DFT-PBEsol gives InCuSnS3 in P21/m (remark: doubtful) an average ε_∞ of 15.07 and a long-wavelength index of refraction (isotropic average) of 3.882.
DFT-r2SCAN gives perovskite MgGeO3 in Pnma, no. 62 (remark: without LO-TO splitting) a highest-frequency Γ mode without LO–TO splitting of 773 cm⁻¹. In experiments on MgGeO3 (R-3), the highest zone-centre phonon is 722 cm⁻¹ (powder, Raman and infrared spectroscopy).
MS-PBEl gives Al5PSb4 in Imm2 an electron effective mass m* of 0.40 m0.
MEAM (force field) gives orthorhombic Pt3Mo in Pmmn, no. 59 (-0.8% equibiaxial strain in (100)) (remark: without LO-TO splitting) a highest-frequency Γ mode without LO–TO splitting of 236 cm⁻¹.
r2SCAN+SOC gives orthorhombic Mo5Ta in Cmmm, no. 65 a cell volume per atom of 16.0 Å^3/atom.
DFT-r2SCAN predicts that monoclinic SnPb2BeTe4 in P2/m, no. 10 has a ΔE_f of -0.20 eV per atom.
DFT-HSE06 gives cubic PdGe in P213, no. 198 (5 GPa) a cell volume per atom of 15.1 Å^3/atom. Experiment gives PdGe (Pnma) at ambient pressure a volume of 15.75 Å³/atom (diffraction).
DFT-r2SCAN predicts that tetragonal CuFeC5N6O in I4mm, no. 107 (-2.4% equibiaxial strain in (001)) has a net spin moment of 0.07 Bohr magnetons per atom.
BEEF-vdW predicts that monoclinic TaSn2Se4Te2 in C2/m, no. 12 has a ΔE_f of -0.34 eV per atom.
DFT-PBEsol predicts that tetragonal CuCs5O2Te in P4/mmm, no. 123 (remark: without LO-TO splitting) has a highest-frequency Γ mode without LO–TO splitting of 608 cm⁻¹.
DFT-PBEsol gives trigonal WZr3Ti2C3 in P3m1, no. 156 a mass density of 7.396 g/cm³, an average nearest-neighbour interatomic distance of 2.183 Å, a lattice parameter a of 3.162 Å, a cell parameter along the c axis of 15.28 Å and a ⟨d⟩ from the Zr site to its 3 NNs of 2.257 Å.
DFT-HSE06 gives tau-AlMn in P4/mmm, no. 123 (+1% [100] uniaxial strain, lateral dimensions fixed) (remark: doubtful) a lowest zone-centre optic mode frequency (negative when imaginary) of 247.9 cm⁻¹.
DFT (LDA) predicts that monoclinic Al2Au2S3Se in C2, no. 5 has a calculated smallest direct gap of 2.075 eV.
DFT-r2SCAN gives MgGaScSe2Te2 in C2 a ⟨d⟩ from the Sc site to its 4 NNs of 2.683 Å.
DFT-r2SCAN gives hcp Ru in P63/mmc (+3% uniaxial strain along [11-20]) a density of states within about 0.2 eV of the Fermi energy of 0.788 states/eV per atom, a mean carrier speed at the Fermi energy of 6.614 10⁵ m/s, an energy relative to the unstrained structure of 17.82 meV atom⁻¹ and an applied uniaxial stress (σ > 0 for tension) of 13.59 GPa.
r2SCAN+rVV10+SOC gives cubic CaSiF6 in Fm-3m, no. 225 (at the lattice parameters of CaTiF6) a calculated smallest direct gap of 7.597 eV.
DFT-PBEsol predicts that orthorhombic Pt2CaBaO6 in Amm2, no. 38 has an electron effective mass m* of 1.39 m0.
LDA (VWN) predicts that Sr2AuAs in R3m (remark: doubtful: the gap is so narrow that the bands may be inverted) has an orientationally averaged effective hole mass (harmonic average) of 1.307 m0.
PBEsol+D3 predicts that SrCaNI in P63mc (remark: doubtful: it includes the strain energy of another functional's geometry) has a ΔE_f of -1.61 eV per atom.
DFT-HSE06 gives trigonal TiZrHfBa3O9 in P3m1, no. 156 (-1% equibiaxial strain in (0001)) a strain perpendicular to the (0001) plane of 0.670 %.
DFT-PBEsol gives tetragonal Pd7Ti in I4/mmm, no. 139 (-1.2% equibiaxial strain in (100)) (remark: without LO-TO splitting) a highest-frequency Γ mode without LO–TO splitting of 237 cm⁻¹.
GFN1-xTB (tight binding) gives monoclinic In3AlNP3 in Cm, no. 8 a cell volume per atom of 22.5 Å^3/atom.
MACE-MPA-0 (machine-learned potential) predicts that orthorhombic W2VTa in Imm2, no. 44 (remark: without LO-TO splitting) has a highest-frequency Γ mode without LO–TO splitting of 245 cm⁻¹.
MACE-MPA-0 (machine-learned potential) gives tetragonal Ti2As3S in P4mm, no. 99 (remark: without LO-TO splitting) a highest-frequency Γ mode without LO–TO splitting of 274 cm⁻¹.